First-principles data

With GGA-PBEsol, we obtain for Cs6ZnSnS6 (Cm) (+1.2% biaxial strain in the (100) plane) an energy relative to the unstrained cell of 0.724 meV/atom and a mean in-plane stress, positive in tension of 0.302 GPa.

Calculations on SiGe2N4 (I-42d) (-1.5% biaxial strain in the (001) plane) with GGA-PBEsol (remark: without LO-TO splitting) yield a highest zone-center phonon of 904 cm-1.

Calculations on K4GeCS6 (P-62m) with PET-MAD-S 1.6 (machine-learned potential) yield a formation energy of -0.88 eV/atom.

Calculations on β-NaFeO2-type magnesium silicon nitride with r²SCAN+D3(BJ) yield a calculated smallest direct gap of 5.209 eV. In experiments on MgSiN2 (Pna21), the smallest direct gap is 6.35 eV (film, optical transmittance).

Calculations on TaWS4 (Cm) (+2.4% uniaxial strain along [100]) with PBE+D3(BJ) (remark: doubtful: the average over energy may be far from the value at the Fermi level itself, and can even change the other way) yield a density of states within about 0.4 eV of the Fermi level of 0.321 states/eV per atom.

Calculations on a two-dimensional (2D) nanosheet of ordered PbS0.5Se0.5 (+1% uniaxial strain in its plane, at right angles to a shortest lattice vector) with DFT-LDA (remark: doubtful: it includes the strain energy of another functional's geometry) yield an energy relative to the unstrained cell of 3.948 meV/atom.

With SCAN, we obtain for titanium orthosilicate (F-43m) a volume of 20.6 Å³/atom.

Calculations on Sr2ZrRuO6 (I4/m) (+0.8% uniaxial strain along [001]) with GGA-PBEsol yield a magnetic moment of 0.20 μB/atom.

With GGA-PBEsol, we obtain for TiNbO4 (I-4m2) a magnetic moment of 0.09 μB/atom.

Calculations on Li3SiC2 (Imm2) with GGA-PBE (remark: doubtful) yield a hole mass (harmonic mean over directions) of 1.046 m_e.

Calculations on calcium fluoride (P42/mnm) with DFT-LDA (remark: doubtful: it includes the strain energy of another functional's geometry) yield an energy relative to the Pnma structure of 76.38 meV/atom.

With GGA-PBE, we obtain for ordered PtSb0.5As0.5 (P-6m2) (-1% biaxial strain in the (0001) plane) (remark: doubtful: the average over energy may be far from the value at the Fermi level itself, and can even change the other way) a density of states within about 0.2 eV of the Fermi level of 0.498 states/eV per atom.

Calculations on Fe3Co2Ni7 (Pmm2) with GGA-PBEsol yield a formation energy of -0.06 eV/atom.

Calculations on a two-dimensional (2D) nanosheet of CoOCl with PBE+U yield an electron affinity of 5.20 eV.

Calculations on KLaZrBiO6 (F-43m) with GGA-PBEsol yield a formation energy of -2.35 eV/atom.

With DFT-LDA, we obtain for TaSi3C4 (P3m1) a density of states within about 0.2 eV of the Fermi level of 0.369 states/eV per atom.

Calculations on pyrite ruthenium disulfide (Pa-3) (at 6 GPa) with r²SCAN yield a calculated smallest direct gap of 1.156 eV. Measurements on RuS2 (Pa-3) at ambient pressure find a smallest direct gap of 1.85 eV.

Calculations on TaNbO5 (P2/m) with PBE0@PBE yield a calculated band gap of 5.26 eV.

With PET-OMAD-S (machine-learned potential), we obtain for Ga3PAs2 (I-4m2) a formation energy of -0.34 eV/atom.

Calculations on a two-dimensional (2D) nanosheet of PbSn3O4 with GGA-PBEsol yield a lattice constant a of 4.053 Å, a lattice constant b of 7.137 Å, a mean distance to the nearest neighbour of 2.192 Å and a height between the outermost atoms of 2.411 Å.

With MACE-MPA-0+D3(BJ) (machine-learned potential), we obtain for spinel hafnium(IV) nitride a volume of 12.9 Å³/atom. In the lab, Hf3N4 (I-43d) shows a volume of 10.75 Å³/atom (diffraction).

Calculations on GeSe2 (I-42d) (+3% uniaxial strain along [001]) with GGA-PBE yield a calculated band gap of 1.58 eV. When unstrained GeSe2 (amorphous) is measured, the optical gap is 2.24 eV (298 K, approximate).

With optB88-vdW, we obtain for Pt4Se7Te (Cm) (remark: doubtful: it relaxed to a cell whose proportions differ from the given one's by over 8%) a formation energy of -0.37 eV/atom.

Calculations on ordered W0.25Mo0.75N (C2/m) (+6.75% shear strain between [100] and [010]) with PET-OMAD-S (machine-learned potential) yield an energy relative to the unstrained cell of 38.45 meV/atom and a shear stress of 18.58 GPa.

With MACE-MPA-0 (machine-learned potential), we obtain for ordered Sn0.5Si0.5O2 (C2) a formation energy of -2.21 eV/atom.

With GGA-PBEsol, we obtain for iron diboride (P6/mmm) (+2.4% uniaxial strain along [0001]) a lattice constant a of 3.014 Å, a lattice constant c of 2.720 Å, a density of 6.011 g/cm³, a mean distance to the nearest neighbour of 1.896 Å, a shortest distance from B to its first shell of neighbours of 1.740 Å and a longest distance from B to its first shell of neighbours of 1.740 Å. Experimentally, unstrained FeB2 (P6/mmm) has a = 3.045, c = 3.035 Å (diffraction).

Calculations on ordered ZrSi0.75Ge0.25 (P2/m) with SCAN (remark: doubtful: it includes the strain energy of another functional's geometry) yield a formation energy of -0.61 eV/atom.

With GGA-PBE, we obtain for titanium monosilicide (Cmmm) (+2% biaxial strain in the (001) plane, other dimensions held) (remark: without LO-TO splitting) a highest zone-center phonon of 332 cm-1.

Calculations on FeCoNi2 (F-43m) with LAK (remark: doubtful: it includes the strain energy of another functional's geometry) yield a formation energy of -0.04 eV/atom.

With PBE+D3(BJ), we obtain for Cd3In (Immm) (-1.6% uniaxial strain along [100]) a density of states within about 0.2 eV of the Fermi level of 0.324 states/eV per atom, a mean Fermi velocity of 12.39 10⁵ m/s and a uniaxial stress, positive in tension of -1.613 GPa.

With GGA-PBEsol, we obtain for B31 nickel monosilicide a density of states within about 0.2 eV of the Fermi level of 0.256 states/eV per atom.

Calculations on cobalt (Fm-3m) with WC yield a magnetic moment of 1.67 μB/atom. Experimentally, it has a saturation moment per atom of 1.7 μB (fcc, bulk phase value).